How well do first-principles methods describe C8H6Br2HgN4 (P21/c)?

Volume. Calculations give 12.8 Å³/atom with r²SCAN+rVV10. Experiment gives 13.53 Å³/atom (296 K, diffraction).